Simulation summary

TaMn4Ir (F-43m) by r2SCAN meta-GGA => Θ<sub>CW</sub> -2270 K
ZrTi<sub>2</sub>Al<sub>2</sub> (P4/mbm, tetragonal) by r2SCAN meta-GGA (remark: The state that began with all its spins parallel has moments of quite other sizes, and lies 37 meV per spin above this order in r2SCAN, which is far less than in the model. So its spins don't follow the model, and none of these values can be relied on) => Θ<sub>CW</sub> -78 K
Ti<sub>6</sub>NbZn (P4/mmm, tetragonal) by r2SCAN meta-GGA => Θ<sub>CW</sub> -105 K
Ti2MoMn (P4/mmm) by r2SCAN meta-GGA (remark: With all its spins parallel, the crystal lies 33 meV per spin above this order in r2SCAN, which is far more than in the model. So its spins don't follow the model, and none of these values can be relied on) => Θ<sub>CW</sub> 740 K
Ba5Ru2O9Cl2 (P63/mmc) by r2SCAN meta-GGA => Θ<sub>CW</sub> -109 K
TiCrAs (P-62m, hexagonal) by r2SCAN meta-GGA => Θ<sub>CW</sub> 278 K
Ta<sub>2</sub>FePt (P4/mmm, tetragonal) by r2SCAN meta-GGA => Θ<sub>CW</sub> 201 K, maximum spin wave speed c<sub>max</sub> 40 km/s
SrMnFeP2 (I-4m2) by r2SCAN meta-GGA => Θ<sub>CW</sub> -2320 K
Ba<sub>3</sub>Sc<sub>2</sub>Cr<sub>2</sub>As<sub>2</sub>O<sub>5</sub> (I4/mmm, tetragonal) by r2SCAN meta-GGA (remark: With all its spins parallel, the crystal lies 81 meV per spin above this order in r2SCAN, which is far more than in the model. So its spins don't follow the model, and none of these values can be relied on) => Θ<sub>CW</sub> 1180 K
EuZn2P2 (P-3m1) by r2SCAN+U => Θ<sub>CW</sub> 31 K; vs measured: Curie-Weiss temperature = 28.1 K (in the basal plane, from the magnetic susceptibility, on a single crystal)
Cu<sub>4</sub>Ge<sub>3</sub>SiO<sub>12</sub> (Pmm2, orthorhombic) by r2SCAN+U+rVV10 => Θ<sub>CW</sub> -49 K
MgFe<sub>6</sub>P<sub>4</sub> (P-6m2, hexagonal) by r2SCAN meta-GGA => Θ<sub>CW</sub> 350 K
MgMnAl9 (P63/mmc) by r2SCAN meta-GGA => Θ<sub>CW</sub> 144 K
double perovskite Ba<sub>2</sub>YReO<sub>6</sub> by r2SCAN meta-GGA => Θ<sub>CW</sub> 163 K; vs measured: Curie-Weiss temperature = -480 K (double perovskite)
In<sub>2</sub>CrF<sub>4</sub> (I4/mmm, tetragonal) by r2SCAN meta-GGA => Θ<sub>CW</sub> 345 K
La3Cr2C6 (P63/m) by r2SCAN meta-GGA (remark: With all its spins parallel, the crystal lies 107 meV per spin above this order in r2SCAN, which is far more than in the model. So its spins don't follow the model, and none of these values can be relied on) => Θ<sub>CW</sub> -380 K